DFT results

With DFT (PBE), we obtain for Si$_3$Ge$_2$C$_3$ (space group Cmm2, #35) a lattice constant a of 6.693 Å, a lattice constant b of 6.803 Å, a lattice constant c of 4.768 Å, a density of 4.062 g/cm³, a mean distance to the nearest neighbour of 2.021 Å and a shortest distance from C to its first shell of neighbours of 1.960 Å. With rVV10, we obtain for the magnesium lead selenide MgPbSe$_2$ (space group P4mm, #99) (at 2 GPa) a lattice constant a of 5.180 Å, a lattice constant c of 3.968 Å, a density of 6.074 g/cm³, a mean distance to the nearest neighbour of 2.723 Å and a mean distance from the Mg site to its 4 nearest neighbours of 2.596 Å. Calculations on Co2PtAl (space group Pmmm) with DFT (PBEsol) yield a lattice constant a of 2.652 Å, a lattice constant b of 3.593 Å, a lattice constant c of 5.137 Å, a density of 11.53 g/cm³ and a mean distance to the nearest neighbour of 2.509 Å. With DFT (PBEsol), we obtain for Au2ZnGeS4 (space group I-42m) (at 3 GPa) a lattice constant a of 5.289 Å, a density of 6.791 g/cm³, a mean distance to the nearest neighbour of 2.308 Å, a shortest distance from S to its first shell of neighbours of 2.252 Å, a longest distance from S to its first shell of neighbours of 2.444 Å and a change in volume of -3.495 %. With DFT (PBEsol), we obtain for the strontium niobium titanium oxide Sr$_2$NbTiO$_6$ (space group P4/mmm, #123) (+1% biaxial strain in the (001) plane) a lattice constant a of 5.647 Å, a lattice constant c of 3.950 Å, a density of 5.432 g/cm³, a mean distance to the nearest neighbour of 2.147 Å, a shortest distance from Nb to its first shell of neighbours of 1.975 Å and a longest distance from Nb to its first shell of neighbours of 2.003 Å. Calculations on Si$_5$CGe$_4$ (space group I$\bar{4}$m2, #119) with DFT (PBE) yield a lattice constant a of 3.776 Å, a lattice constant c of 26.91 Å, a density of 3.834 g/cm³, a mean distance to the nearest neighbour of 2.297 Å, a shortest distance from Ge to its first shell of neighbours of 2.370 Å and a longest distance from Ge to its first shell of neighbours of 2.378 Å. Calculations on the hafnium zirconium vanadium nitride HfZr$_2$VN$_4$ (space group P4mm, #99) (+2% biaxial strain in the (001) plane) with DFT (PBE) yield a lattice constant a of 3.256 Å, a lattice constant c of 8.898 Å, a density of 8.239 g/cm³, a mean distance to the nearest neighbour of 2.171 Å, a shortest distance from Zr to its first shell of neighbours of 2.143 Å and a longest distance from Zr to its first shell of neighbours of 2.358 Å. With DFT (PBEsol), we obtain for CsVMo2O8 (space group P-3m1) a lattice constant a of 5.670 Å, a lattice constant c of 7.937 Å, a density of 3.785 g/cm³, a mean distance to the nearest neighbour of 1.903 Å, a shortest distance from Cs to its first shell of neighbours of 3.248 Å and a longest distance from Cs to its first shell of neighbours of 3.319 Å. Experiment gives CsVMo2O8 (P-3m1) a = 5.662, c = 7.976 Å (diffraction). With DFT (PBE), we obtain for the tantalum niobium telluride TaNbTe$_5$ (space group Pm, #6) a lattice constant a of 5.541 Å, a lattice constant b of 5.575 Å, a lattice constant c of 8.599 Å, a density of 5.983 g/cm³, a mean distance to the nearest neighbour of 2.716 Å and a β of the conventional cell of 107.7 °. Calculations on Ti$_2$N$_2$O (space group Cmc2$_1$, #36) (-3% uniaxial strain along [001]) with DFT (PBE) yield a lattice constant a of 10.16 Å, a lattice constant b of 6.117 Å, a lattice constant c of 5.299 Å, a density of 2.817 g/cm³, a mean distance to the nearest neighbour of 1.856 Å and a shortest distance from N to its first shell of neighbours of 1.901 Å. Calculations on La$_2$NP (space group R$\bar{3}$m, #166) (-3% biaxial strain in the (0001) plane) with DFT (PBE) yield a lattice constant a of 3.867 Å, a lattice constant c of 20.40 Å, a density of 6.088 g/cm³, a mean distance to the nearest neighbour of 2.749 Å, a shortest distance from P to its first shell of neighbours of 2.934 Å and a longest distance from P to its first shell of neighbours of 2.934 Å. With DFT (PBE), we obtain for Sn$_3$Si$_4$Ge$_7$ (space group R3m, #160) (+1.6% biaxial strain in the (0001) plane) a lattice constant a of 4.211 Å, a lattice constant c of 70.78 Å, a density of 4.478 g/cm³, a mean distance to the nearest neighbour of 2.507 Å, a shortest distance from Si to its first shell of neighbours of 2.419 Å and a longest distance from Si to its first shell of neighbours of 2.536 Å. Calculations on delafossite copper tantalum nitride (-2% uniaxial strain along [1-100]) with r2SCAN meta-GGA yield a lattice constant a of 3.099 Å, a lattice constant c of 17.51 Å, a density of 9.215 g/cm³, a mean distance to the nearest neighbour of 1.908 Å, a shortest distance from Cu to its first shell of neighbours of 1.851 Å and a longest distance from Cu to its first shell of neighbours of 1.851 Å. Experiment gives unstrained CuTaN2 (R-3m) a = 3.136, c = 17.438 Å (powder). With rev-vdW-DF2, we obtain for MoVSeTe$_3$ (space group P3m1, #156) a lattice constant a of 3.496 Å, a lattice constant c of 13.58 Å, a density of 7.030 g/cm³ and a mean distance to the nearest neighbour of 2.648 Å. Calculations on Sr2Zr2O5Te (space group I422) (at 2 GPa) with DFT (PBEsol) (remark: doubtful) yield a lattice constant a of 5.804 Å, a lattice constant c of 9.722 Å, a mean distance to the nearest neighbour of 2.332 Å and a mean distance from the Zr site to its 5 nearest neighbours of 2.113 Å. With DFT (PBE), we obtain for CoAl3 (space group P4/mmm) a lattice constant a of 2.754 Å, a lattice constant c of 7.480 Å, a density of 4.094 g/cm³, a mean distance to the nearest neighbour of 2.545 Å, a shortest distance from Co to its first shell of neighbours of 2.476 Å and a longest distance from Co to its first shell of neighbours of 2.754 Å. Calculations on ordered Sn$_{0.3}$Si$_{0.7}$ (space group R3m, #160) (+1.5% biaxial strain in the (0001) plane) with DFT (PBEsol) yield a lattice constant a of 4.138 Å, a lattice constant c of 49.78 Å, a density of 3.730 g/cm³, a mean distance to the nearest neighbour of 2.470 Å, a shortest distance from Sn to its first shell of neighbours of 2.560 Å and a longest distance from Sn to its first shell of neighbours of 2.602 Å. With DFT (PBE), we obtain for the aluminum titanium carbide Al$_4$TiC$_4$ (space group P$\bar{3}$m1, #164) a lattice constant a of 3.295 Å, a lattice constant c of 21.60 Å, a density of 3.334 g/cm³, a mean distance to the nearest neighbour of 2.017 Å, a shortest distance from Al to its first shell of neighbours of 1.929 Å and a longest distance from Al to its first shell of neighbours of 2.191 Å. Calculations on Pb$_3$Se$_2$Te (space group P$\bar{3}$m1, #164) (-1.5% biaxial strain in the (0001) plane) with DFT (PBEsol) yield a lattice constant a of 4.324 Å, a lattice constant c of 10.94 Å, a density of 8.504 g/cm³, a mean distance to the nearest neighbour of 3.069 Å, a shortest distance from Se to its first shell of neighbours of 3.045 Å and a longest distance from Se to its first shell of neighbours of 3.049 Å. Calculations on Bi$_2$SbTe$_3$ (space group P3m1, #156) with PBE+D3(BJ) yield a lattice constant a of 4.373 Å, a lattice constant c of 23.61 Å, a density of 7.837 g/cm³ and a mean distance to the nearest neighbour of 3.071 Å. With r2SCAN meta-GGA, we obtain for SnGe$_3$Si$_2$N$_8$ (space group Pm, #6) (+3.6% biaxial strain in the (001) plane) a lattice constant a of 8.223 Å, a lattice constant b of 3.188 Å, a lattice constant c of 7.951 Å, a density of 4.690 g/cm³ and a strain normal to the (001) plane of -3.127 %. With DFT (PBEsol), we obtain for intermetallic RuCo (space group Cmmm, #65) a lattice constant a of 2.697 Å, a lattice constant b of 4.331 Å, a lattice constant c of 4.230 Å, a density of 10.76 g/cm³, a mean distance to the nearest neighbour of 2.508 Å and a shortest distance from Ru to another atom of 2.508 Å. Calculations on GeSc$_2$Se$_2$Te$_2$ (space group Imm2, #44) (-1% uniaxial strain along [001]) with DFT (PBE) yield a lattice constant a of 5.666 Å, a lattice constant b of 5.816 Å, a lattice constant c of 11.27 Å, a density of 5.149 g/cm³, a mean distance to the nearest neighbour of 2.712 Å and a shortest distance from Te to its first shell of neighbours of 2.840 Å. With PBE+U, we obtain for NiTeO$_3$F (space group P2$_1$/c, #14) a lattice constant a of 4.693 Å, a lattice constant b of 5.097 Å, a lattice constant c of 12.87 Å and a β of the conventional cell of 108.1 °. With DFT (PBEsol), we obtain for Mg$_6$Zn$_2$Te$_7$Se (space group Imm2, #44) (-2.25% biaxial strain in the (001) plane) a lattice constant a of 8.213 Å, a lattice constant b of 11.09 Å, a lattice constant c of 8.688 Å, a density of 5.242 g/cm³, a mean distance to the nearest neighbour of 2.650 Å and a shortest distance from Mg to its first shell of neighbours of 2.571 Å. Calculations on Zr$_2$NCl (space group P$\bar{6}$m2, #187) (+2.4% biaxial strain in the (0001) plane) with DFT (PBE) yield a lattice constant a of 3.225 Å, a lattice constant c of 7.012 Å, a density of 6.096 g/cm³, a mean distance to the nearest neighbour of 2.464 Å, a shortest distance from Zr to its first shell of neighbours of 2.361 Å and a longest distance from Zr to its first shell of neighbours of 2.361 Å. With DFT (PBEsol), we obtain for ordered MgSe$_{0.75}$Te$_{0.25}$ (space group Cm, #8) (+1.5% biaxial strain in the (001) plane) a lattice constant a of 15.97 Å, a lattice constant b of 4.373 Å, a lattice constant c of 7.372 Å, a density of 3.403 g/cm³, a mean distance to the nearest neighbour of 2.607 Å and a shortest distance from Mg to its first shell of neighbours of 2.576 Å. With DFT-LDA, we obtain for the cobalt nickel germanide CoNiGe$_2$ (space group Pmc2$_1$, #26) (+0.5% uniaxial strain along [010]) a lattice constant a of 3.329 Å, a lattice constant b of 5.823 Å, a lattice constant c of 5.187 Å, a density of 8.681 g/cm³, a mean distance to the nearest neighbour of 2.291 Å and a shortest distance from Co to its first shell of neighbours of 2.285 Å. With DFT-LDA, we obtain for the lutetium gallium scandium oxide Lu$_2$GaScO$_6$ (space group P4/mmm, #123) (at 10 GPa) a lattice constant a of 3.783 Å, a lattice constant c of 7.461 Å, a density of 8.717 g/cm³, a mean distance to the nearest neighbour of 2.008 Å and a mean distance from the Lu site to its 12 nearest neighbours of 2.663 Å. With PBE+U, we obtain for CoTeO$_3$F (space group P2$_1$/c, #14) a lattice constant a of 5.012 Å, a lattice constant b of 5.112 Å, a lattice constant c of 13.00 Å and a β of the conventional cell of 107.0 °. With r²SCAN+D3(BJ), we obtain for the hafnium tin sulfide HfSn$_3$S$_8$ (space group P$\bar{4}$m2, #115) a lattice constant a of 4.230 Å, a lattice constant c of 15.05 Å, a density of 4.877 g/cm³, a mean distance to the nearest neighbour of 2.467 Å, a shortest distance from Hf to its first shell of neighbours of 2.422 Å and a longest distance from Hf to its first shell of neighbours of 2.422 Å. Calculations on intermetallic W$_5$Re$_{12}$Fe$_{12}$ (space group I$\bar{4}$3m, #217) with DFT (PBE) yield a lattice constant a of 9.311 Å.